Computed values

Within DFT (PBE), Al2BeS4 (Fd-3m, #227) is found to have a ΔEf of -1.05 eV per atom.

Within r2SCAN meta-GGA, WCoSi (Ama2) is found to have a ΔEf of -0.34 eV per atom.

Within r2SCAN meta-GGA, BiAgCa2S4 (P2/c, #13) is found to have a ΔEf of -1.39 eV per atom.

Within r2SCAN+U, Cr2OsO6 (P42/mnm) is found to have a ΔEf of -1.86 eV per atom.

Within r2SCAN meta-GGA, CsCl-type ReTi is found to have a ΔEf of -0.43 eV per atom.

tetragonal strontium nickel molybdate was studied in DFT (PBE), where its ΔEf equals -2.21 eV per atom. In experiments on it, the formation enthalpy is -2418 kJ/mol (powder, 298.15 K, drop solution calorimetry).

thallic oxide (Tl2O3) (Pnma, #62) was studied in r2SCAN meta-GGA, where its ΔEf equals -0.71 eV per atom. Measurements on Tl2O3 (Ia-3) find a formation enthalpy of -390.6 kJ/mol (298 K).

Within DFT (PBE), Ba2Mn2Sb2O (P63/mmc) is found to have a ΔEf of -1.02 eV per atom.

Within HSE06 hybrid DFT, BiAg2Ba2Sb (P-6m2, #187) is found to have a ΔEf of -0.86 eV per atom.

MgYB6 (Cmmm, #65) was studied in r2SCAN meta-GGA, where its ΔEf equals -0.33 eV per atom.

Tl4MnS3 (P3m1) was studied in r2SCAN meta-GGA, where its ΔEf equals -0.53 eV per atom.

Within r2SCAN meta-GGA, LaIrSb (Pnma) is found to have a ΔEf of -0.99 eV per atom.

Fe2SrO4 (Cmc2_1, #36) was studied in HSE06 hybrid DFT, where its ΔEf equals -2.15 eV per atom.

Fe2Fr7Cl11 (C2/m, #12) was studied in r2SCAN+U+rVV10, where its ΔEf equals -1.92 eV per atom.

Within DFT (PBE), YbMgSc4O8 (F-43m) is found to have a ΔEf of -3.30 eV per atom.

chromium(II,III) fluoride (Cr2F5) (Cmmm, #65) was studied in r2SCAN+U, where its ΔEf equals -2.83 eV per atom.

CuLiCl4 (P-1, #2) was studied in r2SCAN+rVV10, where its ΔEf equals -1.05 eV per atom.

W12P7 (P-6, #174) was studied in DFT (PBE), where its ΔEf equals -0.14 eV per atom.

Within r2SCAN meta-GGA, AlFeMnB2 (Cmcm, #63) is found to have a ΔEf of -0.36 eV per atom.

Al2Mg2Te2S3 (C2, #5) was studied in r2SCAN+rVV10, where its ΔEf equals -1.11 eV per atom.

Cs2PdBr4 (I4/mmm) was studied in r2SCAN meta-GGA, where its ΔEf equals -1.39 eV per atom.

FeCa2N2 (Ibam, #72) was studied in r2SCAN meta-GGA, where its ΔEf equals -0.62 eV per atom.

Ni6NbHf (P-6m2, #187) was studied in r2SCAN meta-GGA, where its ΔEf equals -0.37 eV per atom.

Within r2SCAN+rVV10, KGeCl3 (P212121) is found to have a ΔEf of -1.53 eV per atom.

AlSeBr (Pca2_1, #29) was studied in HSE06+D3, where its ΔEf equals -1.08 eV per atom.

LiSrSb (P-62m) was studied in DFT (PBE), where its ΔEf equals -0.94 eV per atom.

Within r2SCAN+rVV10, potassium hexachlorotungstate(IV) (K2WCl6) (I4/m, #87) is found to have a ΔEf of -1.70 eV per atom. When K2WCl6 (Fm-3m) is measured, the formation enthalpy is -1380 kJ/mol (single crystal, 298 K).

RhPSe (Pmn2_1, #31) was studied in r2SCAN meta-GGA, where its ΔEf equals -0.71 eV per atom.

BaSr2Cl6 (I4/mmm) was studied in r2SCAN+rVV10, where its ΔEf equals -2.81 eV per atom.

Within r2SCAN+rVV10, CoCs3O3F (P2_1/m, #11) is found to have a ΔEf of -1.84 eV per atom.

Mn5Fe3As4 (P-42m) was studied in DFT (PBE), where its ΔEf equals -0.15 eV per atom.

Within r2SCAN meta-GGA, NiSr2H2O2 (Fmmm, #69) is found to have a ΔEf of -1.57 eV per atom.